r²SCAN+rVV10 predicts that Np2Se3S (space group Pmma) has a formation energy of -1.7 eV atom⁻¹.

r²SCAN+rVV10 gives RuTeSe (space group No. 31) a total magnetic moment per atom of 0.0 μB per atom.

PBE predicts that LiAcTe2 (space group No. 225) has a volume per atom of 31 Å³ per atom.

r2SCAN predicts that Ce2CrReN6 (space group No. 107) has a formation energy of -0.9 eV atom⁻¹.

HSE06 gives NiFe4Ti3O12 (space group No. 1) an Eg (HSE06) of 1.40 eV.

PBE predicts that NbReSi (space group P-62m) has a total magnetic moment per atom of 0.0 μB per atom.

r²SCAN+rVV10 gives RbInS2 (space group No. 140) a volume per atom of 27 Å³ per atom. Measurements on RbInS2 (C2/c) find a volume of 29.33 Å³/atom (diffraction).

r²SCAN+U gives CsFeW2O8 (space group No. 164) a D_calc of 4.94 g/cm³ and a formation energy with respect to competing phases of 50 meV/atom.

r²SCAN+U predicts that Co3(BO3)2 (space group No. 5) has a volume per atom of 10 Å³ per atom. In the lab, Co3(BO3)2 (Pnnm) shows a volume of 9.49 Å³/atom (diffraction).

r2SCAN gives NbRe2B (space group Pnma) a volume per atom of 13 Å³ per atom.

PBE predicts that Cs2TlCuF6 (space group No. 225) has a total magnetic moment per atom of 0.0 μB per atom.

r2SCAN gives YNi4Al (space group No. 65) a volume per atom of 14 Å³ per atom.

r2SCAN gives WSeS (space group No. 160) a high-frequency dielectric constant of 11.28.

r²SCAN+D4 predicts that SbF5 (space group C2/m) has a formation energy of -2.4 eV atom⁻¹.

r2SCAN predicts that MgAl7P7Te (space group No. 26) has a volume per atom of 22 Å³ per atom.

PBE gives AgAu2InI6 (space group No. 82) a D_calc of 3.82 g/cm³, a formation energy with respect to competing phases of 38 meV/atom and an atomisation energy per atom of 2.14 eV atom⁻¹.